DFT results

Task: estimate the PBEsol result for Fe2Ag2TeS3 (C2) (remark: not the ground state; doubtful).
Answer: density of states within about 0.2 eV of the Fermi level 0.694 states/eV per atom

Task: estimate the r²SCAN result for Ca3S2Se (Immm).
Answer: bulk modulus 58 GPa

Task: estimate the SOGGA result for NbTa3AsP3 (Cm).
Answer: energy of formation -0.97 eV per atom

Q: What does mBEEF give for RbAu3Te2 (P-3m1) (remark: doubtful: it relaxed to a cell whose proportions differ from the given one's by over 8%)?
A: The calculated smallest direct gap is 2.783 eV.

Q: What does MVS give for HfTiBS (P-3m1)?
A: The density of states within about 0.2 eV of the Fermi level is 0.422 states/eV per atom.

Q: What does PBE0 give for TiK2F4Cl2 (C2/m)?
A: The volume is 20.2 Å³ per atom.

Q: What does HSE06 give for B31 NiSi ((100)-plane biaxial strain: -1%)?
A: The calculated band gap is 0.00 eV.
Measurements on unstrained NiSi (Pnma) find a band gap of 0 eV (a metal, no gap).

Q: What does optB88-vdW give for Sn3AgAu4 (Pmm2) (uniaxial strain ε = -2% along [001]) (remark: doubtful: it relaxed to a cell whose proportions differ from the given one's by over 8%)?
A: The density of states within about 0.2 eV of the Fermi level is 0.369 states/eV per atom, the energy relative to the unstrained cell is 0.102 meV/atom and the uniaxial stress, positive in tension is -0.231 GPa.

Task: estimate the rVV10 result for SeF4 (P2_1) (P = 0.5 GPa) (remark: doubtful).
Answer: lattice constant a 5.179 Å, longest distance from Se to its first shell of neighbours 1.919 Å and change in volume -3.788 %

Q: What does r²SCAN give for hexagonal ZnTe (P6_3mc) ((0001)-plane biaxial strain: +2.4%)?
A: The volume is 29.6 Å³ per atom.
Experiment gives unstrained ZnTe (P63mc) a volume of 27.59 Å³/atom (diffraction).

Q: What does RPA@r2SCAN give for ScHfN2 (P63/mmc)?
A: The energy relative to the P4/mmm structure is 86.54 meV/atom.

Q: What does r²SCAN give for HgPb2S3 (Cmcm) (remark: doubtful: the gap is so narrow that the bands may be inverted)?
A: The hole mass (harmonic mean over directions) is 0.466 m_e.

Q: What does LAK give for TiPd2 (I4/mmm)?
A: The density of states within about 0.2 eV of the Fermi level is 0.642 states/eV per atom and the mean Fermi velocity is 3.090 10⁵ m/s.

Task: estimate the PBEsol result for Al2LiTi3 (Cmmm) (with the lattice vectors of Ti3ZnAl2).
Answer: calculated band gap 0.00 eV

Q: What does PBEsol give for SnAg2CuAu2 (R3m)?
A: The density is 11.07 g/cm³, the mean distance to the nearest neighbour is 2.665 Å, the lattice constant a is 4.549 Å, the lattice constant c is 19.89 Å and the mean distance from the Ag site to its first shell of neighbours is 2.880 Å.

Q: What does HSE06 give for Zn2SiGeSb4 (I-4)?
A: The mean electron mass is 0.15 electron masses.